Simulation summary

triclinic Ga<sub>6</sub>S<sub>11</sub> [P1, triclinic] (NM calculation) was studied in r²SCAN+rVV10, where its heat of formation equals -0.69 eV atom⁻¹. Within optB86b-vdW, tetragonal C<sub>3</sub>O<sub>6</sub> [P4<sub>1</sub>2<sub>1</sub>2, tetragonal] is found to have a heat of formation of -1.15 eV atom⁻¹. Within r²SCAN, the (10-17) surface of TlZn2AuO4 [R-3m] is found to have an E<sub>surf</sub> of 0.84 J m-2. tetragonal ThFe<sub>2</sub>GeC [P4mm, tetragonal] was studied in r²SCAN, where its calculated density equals 8.49 g/cm^3, its decomposition energy ΔE<sub>d</sub> (compound minus competing phases) equals 244 meV per atom, its E<sub>coh</sub> equals 5.48 eV atom⁻¹ and its density of states at the Fermi level equals 0.37 per eV per atom. trigonal BiNbSbSe<sub>6</sub> [P3m1, trigonal] was studied in r²SCAN+rVV10, where its theoretical bandgap equals 0.00 eV. monoclinic Ir<sub>2</sub>VO<sub>7</sub> [Cc, monoclinic] was studied in r²SCAN+rVV10, where its mean atomic volume equals 10.4 Å³ per atom. Within HSE06, KNaMoO4 [P3m1] is found to have a heat of formation of -2.06 eV atom⁻¹. Within r²SCAN, the (001) surface of Pd3Se [Cmcm] is found to have a WF of 4.72 eV. Within HSE06, Rh2WO6 [P42/mnm] is found to have a theoretical smallest direct gap of 1.32 eV and a theoretical band gap in the presence of spin-orbit coupling of 1.19 eV. Within r²SCAN, a (10-12)-oriented surface of hexagonal Ti<sub>2</sub>Cu<sub>3</sub>Al [P6<sub>3</sub>/mmc, hexagonal] is found to have a WF of 3.77 eV. Within r²SCAN+rVV10, rhombohedral Pb<sub>2</sub>SbBr [R-3m, rhombohedral] is found to have a calculated density of 7.74 g/cm^3, a decomposition energy ΔE<sub>d</sub> (compound minus competing phases) of -11 meV per atom and an E<sub>coh</sub> of 3.05 eV atom⁻¹. Within r²SCAN+U, orthorhombic CuNiPtO<sub>4</sub> [Imma, orthorhombic] is found to have a magnetization M of 0.14 μB per atom. tetragonal AlO(NO<sub>3</sub>) [I-4, tetragonal] was studied in diffusion Monte Carlo on cohesion (with LDA's fixed nodes), where its cohesive energy E<sub>coh</sub> from diffusion quantum Monte Carlo equals 4.56 eV atom⁻¹. Within r²SCAN, chalcopyrite CuAlSe<sub>2</sub> is found to have a mean atomic volume of 21.6 Å³ per atom. When it is measured, the volume is 21.54 Å³/atom (diffraction). Within r²SCAN, a (0001)-oriented surface of rhombohedral Mg<sub>2</sub>Mn<sub>3</sub>O<sub>8</sub> [R-3m, rhombohedral] (remark: may be polar) is found to have an E<sub>surf</sub> of 1.58 J m-2. Within r²SCAN, tetragonal Ti<sub>2</sub>RhCu<sub>2</sub>Ge<sub>2</sub>Si<sub>2</sub> [P4/nmm, tetragonal] is found to have a mean atomic volume of 14.2 Å³ per atom.